Simulation summary

Experimentally, GaP0.5As0.5 (alloy, F-43m) has a band gap of 2.0 eV (300 K). When ordered GaP$_{0.5}$As$_{0.5}$ (Pca2$_1$) is calculated with TASK, the calculated bandgap is 0.56 eV.
Experiment gives bulk Se (hexagonal, P3121) a band gap of 1.77 eV. When the (110) face of Se (Cmcm) (8.7 Å film) is calculated with DFT-HSE06, the calculated bandgap is 0.00 eV.
We ran HSEsol on MgCdCoAs2O8 (P1) and found that its calculated bandgap is 3.03 eV.
We ran HSE12 on Pb5STeSe3 (Imm2) and found that its calculated bandgap is 0.86 eV.
We ran DFT-HSE06 on the (110) surface of Ti2W2C3 (C2/m) (8.7 Å film) and found that its calculated bandgap is 0.00 eV.
When the (100) surface of CrCo3 (I4/mmm) (3.5 Å film) is calculated with DFT-r2SCAN, the calculated bandgap is 0.00 eV.
We ran DFT-r2SCAN on the (100) face of Al$_3$Pt$_2$Sr$_2$ (C2/m) (9.7 Å film) and found that its calculated bandgap is 0.00 eV.
When a sheet of Ca2PbI6 (P-31m) (1 layer) is calculated with rVV10, the calculated bandgap is 3.41 eV.